| Crystal | Space group | Case | Theory | Result | measured |
|---|---|---|---|---|---|
| PtLi2O3 | No. 12 | temperature: 300 | Boltzmann equation in r2SCAN | isotropic average of the lattice thermal conductivity at room temperature at the r2SCAN level 4.1 W/mK | - |
| LuSF | No. 129 | temperature: 300 | Boltzmann equation in r2SCAN | isotropic average of the lattice thermal conductivity at room temperature at the r2SCAN level 4.62 W/mK | - |
| scheelite-type ZnSrF4 | - | temperature: 300 | Boltzmann equation in r2SCAN | isotropic average of the lattice thermal conductivity at room temperature at the r2SCAN level 1.91 W/mK; minimum over directions of the lattice thermal conductivity κ_l at room temperature from r2SCAN Boltzmann transport 1.72 W/mK; ratio of maximum to minimum directional lattice thermal conductivity at room temperature from the Boltzmann transport equation with the r2SCAN functional 1.16; mean phonon Γ/ω at room temperature (r2SCAN BTE) 5.4 %; relative coherence contribution to the lattice thermal conductivity at room temperature (BTE, r2SCAN) 24 % | - |
| PbO | No. 198 | temperature: 300 | Boltzmann equation in r2SCAN | isotropic average of the lattice thermal conductivity at room temperature at the r2SCAN level 5.23 W/mK; minimum over directions of the lattice thermal conductivity κ_l at room temperature from r2SCAN Boltzmann transport 5.23 W/mK; ratio of maximum to minimum directional lattice thermal conductivity at room temperature from the Boltzmann transport equation with the r2SCAN functional 1.00; mean phonon Γ/ω at room temperature (r2SCAN BTE) 1.4 %; relative coherence contribution to the lattice thermal conductivity at room temperature (BTE, r2SCAN) 2 % | PbO (phase not stated): thermal conductivity = 2.77 W/(m K) (ceramic, 311 K, bulk density 7.98 g/cm3, not fully dense) |
| PaLuO4 | No. 166 | temperature: 300 | Boltzmann equation in r2SCAN | isotropic average of the lattice thermal conductivity at room temperature at the r2SCAN level 6.9 W/mK; minimum over directions of the lattice thermal conductivity κ_l at room temperature from r2SCAN Boltzmann transport 6.52 W/mK; ratio of maximum to minimum directional lattice thermal conductivity at room temperature from the Boltzmann transport equation with the r2SCAN functional 1.10; mean phonon Γ/ω at room temperature (r2SCAN BTE) 3.2 %; relative coherence contribution to the lattice thermal conductivity at room temperature (BTE, r2SCAN) 8 % | - |
| La2O2Te | No. 139 | temperature: 300 | Boltzmann equation in r2SCAN | isotropic average of the lattice thermal conductivity at room temperature at the r2SCAN level 7.7 W/mK | - |
| half-Heusler TiCoSb | F-43m | - | Boltzmann equation in r2SCAN | isotropic average of the lattice thermal conductivity at room temperature at the r2SCAN level 24.99 W/mK | thermal conductivity = 24 W/(m K) (polycrystal, 300 K, measured total) |
| ErRhO3 | Pnma | temperature: 300 | Boltzmann equation in r2SCAN | isotropic average of the lattice thermal conductivity at room temperature at the r2SCAN level 3.09 W/mK; minimum over directions of the lattice thermal conductivity κ_l at room temperature from r2SCAN Boltzmann transport 2.63 W/mK; ratio of maximum to minimum directional lattice thermal conductivity at room temperature from the Boltzmann transport equation with the r2SCAN functional 1.29; mean phonon Γ/ω (r2SCAN, 300 K) 3.8 %; relative coherence contribution to the lattice thermal conductivity at room temperature (BTE, r2SCAN) 15 % | - |
| PbB2O3F2 | P31m | - | Boltzmann equation in r2SCAN | isotropic average of the lattice thermal conductivity at room temperature at the r2SCAN level 8.14 W/mK | - |
| Th2N2Te | No. 139 | temperature: 300 | Boltzmann equation in r2SCAN | isotropic average of the lattice thermal conductivity at room temperature at the r2SCAN level 10.6 W/mK | - |
| MoPN | No. 186 | temperature: 300 | Boltzmann equation in r2SCAN | isotropic average of the lattice thermal conductivity at room temperature at the r2SCAN level 75.5 W/mK; minimum over directions of the lattice thermal conductivity κ_l at room temperature from r2SCAN Boltzmann transport 68.90 W/mK; ratio of maximum to minimum directional lattice thermal conductivity at room temperature from the Boltzmann transport equation with the r2SCAN functional 1.29; mean phonon Γ/ω at room temperature (r2SCAN BTE) 0.2 %; relative coherence contribution to the lattice thermal conductivity at room temperature (BTE, r2SCAN) 0.0 % | - |
| Pb2Nd2O7 | Fd-3m | temperature: 300 | Boltzmann equation in r2SCAN | isotropic average of the lattice thermal conductivity at room temperature at the r2SCAN level 6.4 W/mK; minimum over directions of the lattice thermal conductivity κ_l at room temperature from r2SCAN Boltzmann transport 6.40 W/mK; ratio of maximum to minimum directional lattice thermal conductivity at room temperature from the Boltzmann transport equation with the r2SCAN functional 1.00; mean phonon Γ/ω (r2SCAN, 300 K) 3.5 %; relative coherence contribution to the lattice thermal conductivity at room temperature (BTE, r2SCAN) 8 % | - |
| GaCoAc2O6 | No. 225 | temperature: 300 | Boltzmann equation in r2SCAN+U | isotropic average of the lattice thermal conductivity at room temperature at the r2SCAN level 4.37 W/mK | - |
| zircon-type VSmO4 | - | temperature: 300 | Boltzmann equation in r2SCAN | isotropic average of the lattice thermal conductivity at room temperature at the r2SCAN level 8.9 W/mK; minimum over directions of the lattice thermal conductivity κ_l at room temperature from r2SCAN Boltzmann transport 8.17 W/mK; ratio of maximum to minimum directional lattice thermal conductivity at room temperature from the Boltzmann transport equation with the r2SCAN functional 1.27; mean phonon Γ/ω at room temperature (r2SCAN BTE) 2.0 %; relative coherence contribution to the lattice thermal conductivity at room temperature (BTE, r2SCAN) 3 % | - |
| YZnON | P3m1 | temperature: 300 | Boltzmann equation in r2SCAN | isotropic average of the lattice thermal conductivity at room temperature at the r2SCAN level 8.7 W/mK; minimum over directions of the lattice thermal conductivity κ_l at room temperature from r2SCAN Boltzmann transport 8.35 W/mK; ratio of maximum to minimum directional lattice thermal conductivity at room temperature from the Boltzmann transport equation with the r2SCAN functional 1.06; mean phonon Γ/ω at room temperature (r2SCAN BTE) 2.4 %; relative coherence contribution to the lattice thermal conductivity at room temperature (BTE, r2SCAN) 2 % | - |
| AgSbO3 | No. 167 | temperature: 300 | Boltzmann equation in r2SCAN | isotropic average of the lattice thermal conductivity at room temperature at the r2SCAN level 7.16 W/mK | - |
| NaRbCsPO4 | No. 11 | temperature: 300 | Boltzmann equation in r2SCAN | isotropic average of the lattice thermal conductivity at room temperature at the r2SCAN level 0.90 W/mK | - |
| chalcopyrite CuGaS2 | I-42d | temperature: 300 | Boltzmann equation in r2SCAN | isotropic average of the lattice thermal conductivity at room temperature at the r2SCAN level 11.1 W/mK; minimum over directions of the lattice thermal conductivity κ_l at room temperature from r2SCAN Boltzmann transport 10.60 W/mK; ratio of maximum to minimum directional lattice thermal conductivity at room temperature from the Boltzmann transport equation with the r2SCAN functional 1.13; mean phonon Γ/ω at room temperature (r2SCAN BTE) 2.8 %; relative coherence contribution to the lattice thermal conductivity at room temperature (BTE, r2SCAN) 2 % | thermal conductivity = 9.3 W/(m K) (295 K) |
| GaCuGe2P4 | No. 112 | - | Boltzmann equation in r2SCAN | isotropic average of the lattice thermal conductivity at room temperature at the r2SCAN level 52.6 W/mK | - |
| TiZnN2 | No. 122 | temperature: 300 | Boltzmann equation in r2SCAN | isotropic average of the lattice thermal conductivity at room temperature at the r2SCAN level 27.8 W/mK | - |
| PtTiSi | No. 216 | temperature: 300 | Boltzmann equation in r2SCAN | isotropic average of the lattice thermal conductivity at room temperature at the r2SCAN level 28.9 W/mK | - |
| LaSeF | No. 194 | temperature: 300 | Boltzmann equation in r2SCAN | isotropic average of the lattice thermal conductivity at room temperature at the r2SCAN level 5.19 W/mK; minimum over directions of the lattice thermal conductivity κ_l at room temperature from r2SCAN Boltzmann transport 4.91 W/mK; ratio of maximum to minimum directional lattice thermal conductivity at room temperature from the Boltzmann transport equation with the r2SCAN functional 1.09; relative coherence contribution to the lattice thermal conductivity at room temperature (BTE, r2SCAN) 2 % | - |
| BiHo2TbO3 | No. 12 | temperature: 300 | Boltzmann equation in r2SCAN | isotropic average of the lattice thermal conductivity at room temperature at the r2SCAN level 2.04 W/mK; minimum over directions of the lattice thermal conductivity κ_l at room temperature from r2SCAN Boltzmann transport 1.50 W/mK; ratio of maximum to minimum directional lattice thermal conductivity at room temperature from the Boltzmann transport equation with the r2SCAN functional 1.83; mean phonon Γ/ω (r2SCAN, 300 K) 3.9 %; relative coherence contribution to the lattice thermal conductivity at room temperature (BTE, r2SCAN) 11 % | - |
| chalcopyrite GaCuSe2 | - | temperature: 300 | Boltzmann equation in r2SCAN | isotropic average of the lattice thermal conductivity at room temperature at the r2SCAN level 8.3 W/mK; minimum over directions of the lattice thermal conductivity κ_l at room temperature from r2SCAN Boltzmann transport 8.13 W/mK; ratio of maximum to minimum directional lattice thermal conductivity at room temperature from the Boltzmann transport equation with the r2SCAN functional 1.07; mean phonon Γ/ω at room temperature (r2SCAN BTE) 1.7 %; relative coherence contribution to the lattice thermal conductivity at room temperature (BTE, r2SCAN) 2 % | - |